VAl3O6 (space group No. 146), -3% biaxial strain in (0001), no Poisson relaxation by DFT-PBE (remark: doubtful) → energy relative to the unstrained structure 31.04 meV atom⁻¹
GeSi4C (space group P3m1), -2% biaxial strain in the (0001) plane by MACE-MPA-0 (machine-learned potential) → energy relative to the unstrained structure 5.386 meV atom⁻¹, average in-plane normal stress (+ tensile, − compressive) -2.424 GPa
Ba3Al2Si2 (space group No. 71), biaxially strained by +1.5% in the (100) plane by DFT-r2SCAN → longest Ba bond length in the first coordination shell 3.744 Å, relative change in the (100) interplanar spacing -0.478 %
Ru2Pt (space group No. 155) by vdW-DF → formation energy per atom 0.1 eV/atom
La3Ni2 (space group No. 148) by BLYP → density of states within about 0.4 eV of the Fermi energy 1.185 states/eV per atom
Se (space group No. 26), at 4 gigapascals by rSCAN (remark: doubtful) → mean Fermi speed 12.97 10⁵ m/s
Ir3Co5 (space group No. 42), -3.6% biaxial strain in (100), no Poisson relaxation by DFT-PBEsol → density of states within about 0.2 eV of the Fermi energy 1.127 states/eV per atom, spin polarization near the Fermi level -0.24 %, maximum local spin moment 1.361 μB, average in-plane normal stress (+ tensile, − compressive) -28.82 GPa
MnCoPdNi (space group No. 25) by DFT-PBE → density of states within about 0.2 eV of the Fermi energy 0.800 states/eV per atom, mean Fermi speed 2.826 10⁵ m/s, spin polarization near the Fermi level -45.15 %, maximum local spin moment 3.375 μB
ordered Pd2In0.5Ga0.5 (space group No. 187) by MACE-MPA-0 (machine-learned potential) → elastic stiffness c44 17.12 GPa
ordered Ge0.5Si0.5O2 (space group No. 150) by revTPSS (remark: doubtful) → harmonic average of the effective mass of holes over crystal directions 2.149 m0
In2GaBSb4 (space group No. 160) by PET-OMat-S (machine-learned potential) → elastic stiffness c44 20.28 GPa, Poisson's ratio (Hill) 0.302, Vickers hardness HV from an empirical formula 3.091 GPa, vL (polycrystal) 3.630 km s⁻¹, transverse sound velocity vt of the polycrystalline aggregate 1.932 km s⁻¹, ΘD (elastic) 206.4 K
HfTaNb2N4 (space group P2/m), at 5 GPa by DFT (LDA) → longest N bond length in the first coordination shell 2.206 Å, relative volume change -1.408 %
CuIn (space group No. 166) by DFT-PBE → ρ 8.021 g/cm³, average distance from each atom to its closest neighbor 2.795 Å, length of lattice vector a 3.181 Å, unit-cell parameter c 12.64 Å, minimum nearest-neighbour distance for Cu 2.795 Å
CsRbZrCl6 (space group No. 216), ε_[110] = +1.6%, uniaxial by DFT-PBE (remark: doubtful) → harmonic average of the effective mass of holes over crystal directions 2.173 m0
rutile FeF2 (space group No. 136), biaxially strained by +1% in the (001) plane by MACE-MPA-0 (machine-learned potential) → mean atomic volume 13 Å³ per atom [experiment: unstrained FeF2 (P42/mnm): volume = 12.17 Å³/atom (diffraction)]
SiGe2C (space group No. 115), ε_[100] = +1%, uniaxial by DFT-PBE (remark: without LO-TO splitting) → highest Γ-point phonon frequency 549 cm⁻¹